PBEsol gives Ga3 Mn2 (110) (No. 83) (8.5 Å thick film) a magnetic moment per atom of 1.11 μB/atom.

HSE06 gives Co1 Fe1 Ge4 (No. 65) a magnetic moment per atom of 0.27 μB/atom.

MS2 predicts that Heusler FeCo2Si has a magnetic moment per atom of 1.44 μB/atom. In experiments on it, the saturation moment per atom is 1.488 μB (full Heusler L21).

r2SCAN+rVV10 gives the (111) surface of MnIr3 (Pm-3m) (8.7 Å film) a magnetic moment per atom of 0.76 μB/atom.

HSE06 predicts that Co4 Hf5 Zn1 (110) (No. 123) (4.4 Å thick film) has a magnetic moment per atom of 0.01 μB/atom.

PBEsol predicts that Cl1 K1 Mo1 O5 P1 (100) (No. 129) (12.9 Å thick film) has a magnetic moment per atom of 0.11 μB/atom.

HSE06 gives the (311) face of awaruite (Ni3Fe) (4.2 Å thick film) (remark: doubtful: the run may have ended in a false, metastable or unconverged electronic or spin state) a magnetic moment per atom of 1.47 μB/atom.

rev-vdW-DF2 gives a sheet of CrSb3S8 (R-3m) (2 layers) a magnetic moment per atom of 0.12 μB/atom.

r2SCAN+D3(BJ)-ATM predicts that Al1 O3 V1 (110) (No. 11) (10.4 Å thick film) (remark: not the ground state) has a magnetic moment per atom of 0.40 μB/atom.

PBEsol predicts that Co5 Fe2 (No. 12) has a magnetic moment per atom of 1.65 μB/atom.

HSE06 predicts that Mg2FeGa3 (Cmcm) has a magnetic moment per atom of 0.44 μB/atom.

PBEsol+SOC predicts that the (001) surface of Ni8Al (I4/mmm) (3.5 Å film) has a magnetic moment per atom of 0.46 μB/atom.

HSE06 predicts that Hf1 Mo1 O4 (100) (No. 65) (6.7 Å thick film) has a magnetic moment per atom of 0.33 μB/atom.

OFR2 gives Mo2 Se5 Te1 V1 (No. 8) a magnetic moment per atom of 0.09 μB/atom.

HSE06 predicts that Fe4 Ge6 Hf1 (001) (No. 121) (4.3 Å thick film) has a magnetic moment per atom of 1.14 μB/atom.

rev-vdW-DF2 predicts that Cr2 Sc1 Te4 (001) (No. 12) (18.4 Å thick film) has a magnetic moment per atom of 0.97 μB/atom.

mBEEF predicts that Al1 Co2 Ni1 (100) (No. 119) (3.6 Å thick film) has a magnetic moment per atom of 0.91 μB/atom.

r2SCAN predicts that a (10-10) thin film of Co1 Pd1 (slab thickness ca. 9 Å, Miller indices {211} in the underlying cubic lattice, Cu substitution at the outermost Pd positions) has a magnetic moment per atom of 1.07 μB/atom.

r2SCAN gives Cu1 O1 P1 U1 (100) (No. 129) (3.7 Å thick film) a magnetic moment per atom of 0.50 μB/atom.

r2SCAN predicts that Cr1 Na3 O4 (100) (No. 121) (10.0 Å thick film) has a magnetic moment per atom of 0.12 μB/atom.

r2SCAN gives Co6Ge2Si (P-62m) a magnetic moment per atom of 0.78 μB/atom.

r2SCAN+rVV10 predicts that the (100) surface of Ir2Co (C2/m) (18.6 Å film) has a magnetic moment per atom of 0.91 μB/atom.

PBEsol gives the (110) surface of Zr5Fe4Rh (P4/mmm) (6.7 Å film) a magnetic moment per atom of 0.24 μB/atom.

r2SCAN gives As2 Ce1 Li3 (No. 164) a magnetic moment per atom of 0.16 μB/atom.